Computed values

When tetragonal BiNd₂N (space group P4/nmm) is calculated with r2SCAN+rVV10, the interband imaginary permittivity ε″ at 3 eV is 12 and the interband imaginary permittivity ε″ at 5 eV is 9.9.
When cubic AgCuZrMg (space group F-43m) is calculated with r²SCAN, the average QTAIM atomic volume of Mg is 5.9 Å3, the average QTAIM atomic volume of Zr is 15.8 Å3, the average QTAIM atomic volume of Cu is 22.1 Å3 and the average QTAIM atomic volume of Ag is 26.4 Å3.
We ran HSE06 on orthorhombic SnTlPS₄ (space group Pna2₁) and found that its computed band gap is 2.22 eV.
We ran r2SCAN + SOC on rhombohedral Rb₂GeTe₃O₁₂ (space group R-3m) and found that its valence-band spin-splitting energy is 0.00 meV, its coefficient α of the SOC-induced valence-band spin splitting is 0.00 eV Å, its conduction-electron spin splitting is 0.00 meV and its spin-splitting strength α in the conduction band is 0.00 eV Å.
We ran r²SCAN on orthorhombic AuYSi (space group Pmmm) and found that its interband imaginary permittivity ε″ at 3 eV is 13 and its interband imaginary permittivity ε″ at 5 eV is 9.2.
We ran r²SCAN on tetragonal Pd₂ScBa (space group P4/mmm) and found that its interband imaginary permittivity ε″ at 0.5 eV is 30, its interband imaginary permittivity ε″ at 0.75 eV is 24, its interband imaginary permittivity ε″ at 1 eV is 24, its interband imaginary permittivity ε″ at 1.25 eV is 23, its interband imaginary permittivity ε″ at 1.5 eV is 23 and its interband imaginary permittivity ε″ at 2 eV is 13.
We ran r2SCAN+rVV10 on monoclinic erbium chloride (ErCl₃) (space group C2/m) (remark: 4f levels left out) and found that its ΔE_hull is 12 meV per atom and its volumetric mass density is 3.92 g/cm^3. In experiments on it, the density is 3.77 g/cm³ (monoclinic, 298 K, X-ray density).
When triclinic TlH₃S₂ (space group P-1) is calculated with r2SCAN + SOC, the valence-band spin-splitting energy is 0.00 meV, the coefficient α of the SOC-induced valence-band spin splitting is 0.00 eV Å, the conduction-electron spin splitting is 0.00 meV and the spin-splitting strength α in the conduction band is 0.00 eV Å.
We ran r²SCAN on monoclinic Ni₂Mg₅Sc₄ (space group P2/m) and found that its single-crystal elastic constant C44 is 24.3 GPa, its single-crystal elastic constant C55 is 22.9 GPa, its single-crystal elastic constant C66 is 8.7 GPa, its single-crystal elastic constant C15 is -3.6 GPa, its single-crystal elastic constant C25 is 8.3 GPa and its single-crystal elastic constant C35 is 7.8 GPa.
We ran r2SCAN+rVV10 on monoclinic C₆H₁₄CuO₈ (space group P2₁/c) and found that its spacing between the uppermost valence band and the next one of like spin is 0.00 eV and its energy separation between the spin-up and spin-down valence-band maxima is 0.59 eV.
We ran r2SCAN+rVV10 on monoclinic C₆H₄CuN₆O₂ (space group P2₁/m) and found that its computed band gap is 1.71 eV.
We ran r2SCAN+rVV10 on orthorhombic ordered Mg₀.₅Zn₀.₅Te (space group Pmn2₁) and found that its shear modulus G is 17.7 GPa, its elastic modulus is 47.0 GPa, its Poisson's ratio is 0.32, its volumetric mass density is 4.67 g/cm^3, its bulk modulus B is 44.6 GPa and its universal anisotropic index is 0.83.
We ran r2SCAN+U on FeAsO4 (space group P-1) and found that its formation energy per atom is -1.54 eV atom⁻¹. Experiment gives FeAsO4 (P21/c) a formation enthalpy of -899 kJ/mol (298.15 K, calorimetry).
When monoclinic Ca₃Na₂I₈ (space group C2/m) is calculated with HSE06, the computed band gap is 4.87 eV.
When Rb2Y2NpO6 (space group C2/m) is calculated with r²SCAN, the hole effective mass along b is 11 m0 and the m*h,a is 32 m0.
When triclinic C₁₄H₁₄BrNO₃ (space group P-1) is calculated with r2SCAN+rVV10 shifted to the HSE06 gap, the threshold energy for direct absorption of 1 per micrometer is 3.43 eV, the computed absorption threshold measured from the band-gap energy is 0.05 eV, the threshold energy for direct absorption of 10 per micrometer is 3.48 eV, the direct optical absorption coefficient α at λ = 589 nm is 0.00 per μm and the theoretical maximum power conversion efficiency of a 0.5 μm thick solar cell from direct absorption is 1.5 %.